As measured, unstrained InN (phase not stated) has a band gap of 0.7 eV (typical value). At the DFT-LDA level, rock-salt InN (Fm-3m) (+1.5% strain along the [001] axis, no transverse cell relaxation) (remark: doubtful: the gap is so narrow that the bands may be crossed or inverted) shows a calculated energy band gap of 0.12 eV.

According to LDA (VWN), PtNi3SiGe3 (Pm) has a density of states within about 0.2 eV of the Fermi energy of 0.317 states/eV per atom.

At the vdW-DF2 level, ordered In0.5Ga1.5O3 (Cm) (uniaxial [100] strain of -2%) (remark: doubtful) shows a hole conductivity effective mass (directional harmonic mean) of 3.528 m_e.

At the MS2 level, tetragonal SrWO4 shows a calculated minimum direct energy gap of 4.658 eV.

According to GGA-PBEsol, 2H delafossite AgAlO2 has a lowest zone-center optical phonon frequency (negative if imaginary) of 48.63 cm^-1, a mean clamped-ion dielectric constant of 5.947, an isotropically averaged refractive index n(λ → ∞) of 2.438 and a double refraction (ne − no) of -0.170.

At the GGA-PBEsol level, Pb5C3Ge2 (P3m1) shows a density of states within about 0.2 eV of the Fermi energy of 0.276 states/eV per atom.

At the MACE-MPA-0+D3(BJ) (machine-learned potential) level, NaLiNb2Se6 (R3) (remark: doubtful: the cell is unstable against strain in DFT) shows a Hill shear modulus of 5.60 GPa, a VRH Young's modulus of 16.11 GPa, an elastic tensor component C11 of 60.87 GPa, an elastic tensor component C12 of 33.23 GPa, an elastic tensor component C13 of 33.25 GPa and an elastic tensor component C33 of 65.80 GPa.

According to vdW-DF-cx, VFe7B4 (Cmm2) has a density of states within about 0.4 eV of the Fermi energy of 0.952 states/eV per atom, an electron spin polarization in an energy window around EF of 1.95 % and a maximum spin magnetic moment on a single atom of 1.650 μB.

According to AM05, Hf3WSi2 (C2) has a mean atomic volume of 17.0 Å3/atom.

At the rSCAN level, Mg6SnP (Amm2) (remark: doubtful: it includes the strain energy of another functional's geometry) shows a formation energy per atom of -0.11 eV/atom.

At the r²SCAN level, epsilon-W2C (biaxial ε∥ = -1.5%, (0001) plane) shows a mean atomic volume of 12.3 Å3/atom.

At the GGA-PBE level, Mg3FeAl9Si5 (P-62m) shows a magnetic moment per atom of 0.00 μ_B/atom.

At the GGA-PBE level, Hf2TiN3 (I4/mmm) shows a mean atomic volume of 11.2 Å3/atom.

At the GGA-PBEsol level, AgAlPt3O8 (R3m) (biaxial ε∥ = +1%, (0001) plane) shows a (0001) out-of-plane strain of -1.084 %.

In the lab, SiO2 (P42/mnm) shows an optical gap of 8.75 eV (single crystal, 290 K, optical absorption threshold). According to HSE03, stishovite (SiO2) (P42/mnm) has a calculated energy band gap of 6.95 eV.

At the GGA-PBE level, InBAsSb (Pmm2) (remark: without LO-TO splitting) shows an ω_max(Γ) of 599 cm^-1.